Computed values

Calculations on orthorhombic strontium stannate [Pnma, orthorhombic] with r2SCAN, averaged at 300 K, over all directions yield a ⟨mh*⟩ of 2.07 m_e. With r2SCAN+rVV10, averaged at 300 K, we obtain for CdVO3Cl [Pnma] a ⟨mh*⟩ of 5.51 m_e. With r2SCAN+rVV10, without spin-orbit coupling, averaged at 300 K, over all directions, we obtain for AgAl3As2Te2 [P-4m2, tetragonal] a ⟨mh*⟩ of 0.71 m_e. With r2SCAN, averaged at 300 K, over all directions, we obtain for Al2Ge2O7 [C2/c, monoclinic] a ⟨mh*⟩ of 5.38 m_e. Calculations on CaSc2Se4 [Fd-3m, cubic] with r2SCAN, without spin-orbit coupling, averaged at 300 K, over all directions yield a ⟨mh*⟩ of 2.09 m_e. Calculations on Ba(N3)Cl [P21/m, monoclinic] with r2SCAN, averaged at 300 K, over all directions yield a ⟨mh*⟩ of 7.88 m_e. Calculations on ordered Mg0.5Hg0.5Te [R3m, rhombohedral] with a calculation of effective masses (r2SCAN on HSE06's structure, without spin-orbit coupling) yield a ⟨mh*⟩ of 0.56 m_e, a hole effective mass in the lightest direction of 0.40 m_e, a highest hole effective mass in any crystal direction of 2.40 m_e, a DOS effective mass md* for holes of 1.30 m_e, an energy separation between the highest and second-highest valence bands at the VBM k-point of 0.00 eV and a minimum energy spacing between the highest and second-highest valence bands near the band edge of 0.00 eV. Calculations on luzonite-type In0.75Ga0.25As [P-43m, cubic] with r2SCAN+rVV10, without spin-orbit coupling, averaged at 300 K, over all directions yield a ⟨mh*⟩ of 0.45 m_e. With r2SCAN, averaged at 300 K, over all directions, we obtain for Ca2BeN2 [I4/mmm, tetragonal] a ⟨mh*⟩ of 1.12 m_e. Calculations on Rb2KAlF6 [Fm-3m, cubic] with r2SCAN, averaged at 300 K, over all directions yield a ⟨mh*⟩ of 11.09 m_e. Calculations on ordered Sn0.75Ge0.25O2 [P3221, trigonal] with r2SCAN, averaged at 300 K, over all directions yield a ⟨mh*⟩ of 16.08 m_e. With r2SCAN, without spin-orbit coupling, averaged at 300 K, over all directions, we obtain for chalcopyrite copper gallium telluride a ⟨mh*⟩ of 0.44 m_e. As measured, CuGaTe2 (I-42d) has a hole mass of 0.65 m_e (powder, doped, 300 K, density-of-states mass from measured Seebeck and Hall data). With r2SCAN, without spin-orbit coupling, averaged at 300 K, over all directions, we obtain for SiTeS [P-1, triclinic] a ⟨mh*⟩ of 1.91 m_e. With r2SCAN, without spin-orbit coupling, averaged at 300 K, over all directions, we obtain for CaTb2S4 [I-42d, tetragonal] a ⟨mh*⟩ of 0.96 m_e. With r2SCAN+rVV10, averaged at 300 K, we obtain for CaAl2Se2S2 [R-3m, rhombohedral] a ⟨mh*⟩ of 1.68 m_e. Calculations on Mg2GeSiN4 [Pmn21, orthorhombic] with r2SCAN, averaged at 300 K, over all directions yield a ⟨mh*⟩ of 1.61 m_e.